With PET-MAD-S 1.6 (machine-learned potential), we obtain for AuCu3-type ScIn3 [Pm-3m] a volume per atom of 22.6 Å³/atom. In experiments on it, the volume is 22.18 Å³/atom (diffraction).

Calculations on TiNbMo2 [P2/m] with DFT-r2SCAN yield a density of states within about 0.2 eV of the Fermi energy of 1.094 states/eV per atom, an average Fermi velocity of 4.033 10⁵ m/s, a G_VRH of 58.15 GPa, a Hill-averaged Young's modulus of 159.1 GPa, a direction-averaged Drude plasma frequency of 6.556 eV and an orientation-averaged ρλ product of 6.247 10⁻¹⁶ Ω m².

Calculations on MoAs [I41md] with DFT-PBEsol yield a bulk modulus K of 205 GPa.

With DFT-PBEsol, we obtain for zinc telluride (ZnTe) (-3.6% isotropic strain within the (001) plane) a vL (polycrystal) of 3.924 km/s, a vt (polycrystal) of 1.987 km/s and a θD^el of 221.1 K. When unstrained ZnTe (F-43m) is measured, the longitudinal speed of sound is 3.8 km/s (298 K). When unstrained ZnTe (zincblende, F-43m) is measured, the Debye temperature is 223 K (from elastic constants, low-temperature limit).

Calculations on SrCAs2 [R-3m] with DFT-r2SCAN yield a calculated lowest direct bandgap of 1.017 eV.

With DFT-PBEsol, we obtain for beta-silicon nitride (starting from the P63 structure) a volume per atom of 10.5 Å³/atom. In the lab, Si3N4 (P63/m) shows a volume of 10.40 Å³/atom (295 K, diffraction).

With DFT-PBEsol, we obtain for germanium (Ge) (at p = 6 GPa) a G_VRH of 53.08 GPa, a Hill-averaged Young's modulus of 134.3 GPa, an elastic stiffness coefficient c11 of 145.1 GPa, an elastic stiffness coefficient c12 of 70.29 GPa and an elastic stiffness coefficient c44 of 67.10 GPa. Experimentally, Ge (Fd-3m) at ambient pressure has a shear modulus of 54.8 GPa, a Young's modulus of 141 GPa (orientation average), a C11 of 128.9 GPa (single crystal, 300 K), a C12 of 48.3 GPa (single crystal, 298 K, adiabatic) and a C44 of 66.66 GPa (single crystal, 298 K).

With DFT-PBEsol, we obtain for Zr2N2S [P-3m1] (at 8 GPa) a change in cell volume of -4.223 %.

Calculations on LiPd2Si [Fm-3m] with DFT-PBEsol yield a density of states within about 0.2 eV of the Fermi energy of 0.420 states/eV per atom, an average Fermi velocity of 7.609 10⁵ m/s, a G_VRH of 46.77 GPa, a Hill-averaged Young's modulus of 127.8 GPa, an elastic stiffness coefficient c11 of 184.9 GPa and an elastic stiffness coefficient c12 of 146.7 GPa.

With DFT-PBE, we obtain for BaSi [Cmcm] a density of states within about 0.2 eV of the Fermi energy of 0.328 states/eV per atom and an average Fermi velocity of 3.263 10⁵ m/s.

With DFT-r2SCAN, we obtain for Nb2CGa MAX phase a volume per atom of 14.5 Å³/atom.

Calculations on cubic boron arsenide (+2.4% uniaxial strain parallel to [111]) with PBE+D3 yield a strain energy per atom of 7.612 meV atom⁻¹ and a uniaxial stress (+ tensile, − compressive) of 7.248 GPa.

Calculations on Mg3ZnO4 [Pm-3m] (-2% biaxial strain in the (001) plane) with DFT-r2SCAN (remark: doubtful) yield a directionally averaged hole effective mass (harmonic mean) of 0.874 m_0.

With PBE+SOC, we obtain for hcp Sc [P63/mmc] a density of states within about 0.2 eV of the Fermi energy of 1.940 states/eV per atom and an average Fermi velocity of 2.346 10⁵ m/s.

With DFT-r2SCAN, we obtain for CaF2-type nickel disilicide (at p = 6 GPa) a lowest q = 0 optical phonon frequency ν_opt (minus sign if imaginary) of 340.3 cm^-1, a λ of 0.252 and a mean free path le of conduction electrons at 300 K of 15.32 nm.

With DFT-r2SCAN, we obtain for cubic lanthanum dihydride (+2% isotropic strain within the (001) plane) a (ρλ)_ab of 17.99 10⁻¹⁶ Ω m², a c-axis resistivity scaling figure of merit (ρ0λ) of 16.71 10⁻¹⁶ Ω m², a strain energy per atom of 3.322 meV atom⁻¹ and a direction-averaged in-plane stress σip (positive for tension) of 1.785 GPa.

With DFT-PBE, we obtain for Ba2SeO [P4/mmm] (remark: doubtful) a directionally averaged hole effective mass (harmonic mean) of 1.194 m_0.

With DFT-PBEsol, we obtain for AlBN2 [R3m] (+1.6% isotropic strain within the (0001) plane) a volume per atom of 8.4 Å³/atom.

With DFT-PBEsol, we obtain for Hf2NbCN2 [P3m1] a (ρλ)_ab of 8.050 10⁻¹⁶ Ω m², a c-axis resistivity scaling figure of merit (ρ0λ) of 11.94 10⁻¹⁶ Ω m², a Poisson's ratio (Voigt–Reuss–Hill average) of 0.233, a vL (polycrystal) of 6.644 km/s, a vt (polycrystal) of 3.919 km/s and a θD^el of 575.1 K.

With PET-OMAD-S (machine-learned potential), we obtain for half-Heusler TiPtGe [F-43m] a G_VRH of 58.25 GPa, a Hill-averaged Young's modulus of 155.3 GPa, an elastic stiffness coefficient c11 of 205.9 GPa, an elastic stiffness coefficient c12 of 130.0 GPa, an elastic stiffness coefficient c44 of 77.64 GPa and a Poisson's ratio (Voigt–Reuss–Hill average) of 0.333.

Calculations on lead titanate (PbTiO3) [P4mm] with PW91 yield a calculated band gap of 1.73 eV.

Calculations on palladium (Pd) (+2.25% (001) biaxial strain, out-of-plane dimension fixed) with DFT-r2SCAN yield a phonon-limited basal-plane resistivity at 300 K of 11.80 uOhm cm, a phonon resistivity ρph parallel to c at T = 300 K of 12.11 uOhm cm, a λ of 0.447 and a mean free path le of conduction electrons at 300 K of 6.702 nm. When unstrained Pd (Fm-3m) is measured, the resistivity is 11 μΩ cm (293 K) and the resistivity is 10.8 μΩ cm (bulk value).

Calculations on ScGaN2 [P3m1] with GW (G₀W₀@PBE) yield a calculated band gap of 2.91 eV.

Calculations on In2SeS [R3m] with rev-vdW-DF2 yield a calculated lowest direct bandgap of 0.434 eV.

With DFT-PBEsol, we obtain for fluorite-type strontium chloride [Fm-3m] a G_VRH of 14.90 GPa, a Hill-averaged Young's modulus of 39.55 GPa, an elastic stiffness coefficient c11 of 72.91 GPa, an elastic stiffness coefficient c12 of 20.92 GPa and an elastic stiffness coefficient c44 of 10.08 GPa. In the lab, it shows a shear modulus of 16.1 GPa (fluorite), a C11 of 70.2 GPa, a C12 of 16.4 GPa (195 K, ultrasonic pulse echo) and a C44 of 9.72 GPa (195 K, ultrasonic pulse echo).

Calculations on alpha-titanium [P6_3/mmc] (+1.6% (0001) biaxial strain, out-of-plane dimension fixed) with MEAM (force field) yield a lowest q = 0 optical phonon frequency ν_opt (minus sign if imaginary) of 169.9 cm^-1.

With DFT (LDA), we obtain for cubic magnesium stannide (at p = 0.5 GPa) a volume per atom of 24.4 Å³/atom. As measured, Mg2Sn (Fm-3m) at ambient pressure has a volume of 25.80 Å³/atom (diffraction).

With LDA (VWN), we obtain for purple plague (AuAl2) [Fm-3m] (at p = 7.5 GPa) a calculated band gap of 0.00 eV. In the lab, AuAl2 (Fm-3m) at ambient pressure shows a band gap of 0 eV (a metal, no gap).

With DFT-PBE, we obtain for rock-salt RbF [Fm-3m] (at 3 GPa) a volume per atom of 21.5 Å³/atom. Experimentally, RbF (Fm-3m) at ambient pressure has a volume of 22.43 Å³/atom (diffraction).

Calculations on half-Heusler LiInSi with DFT-PBEsol yield a volume per atom of 19.8 Å³/atom.

Calculations on CoOs3Al4 [Im-3m] with PET-OMAD-S (machine-learned potential) yield a G_VRH of 112.4 GPa, a Hill-averaged Young's modulus of 288.7 GPa, a max. Γ phonon freq. (computed cell) of 386.4 cm^-1, an excess enthalpy over a mechanical mixture of Pm-3m OsAl and Pm-3m CoAl of 12.35 meV atom⁻¹, a Poisson's ratio (Voigt–Reuss–Hill average) of 0.284 and a vL (polycrystal) of 5.624 km/s.

Calculations on GaAlN2 [P3m1] (+1% isotropic strain within the (0001) plane) with PET-OMAD-S (machine-learned potential) yield an isotropic average of the lattice thermal conductivity tensor at 300 K of 151.5 W/(m K), an in-plane (⊥ c) lattice thermal conductivity at 300 K of 173.2 W/(m K), a κph ∥ c at 300 K of 108.2 W/(m K) and a mean phonon thermal conductivity κph at 300 K, excluding phonon-isotope scattering of 161.0 W/(m K).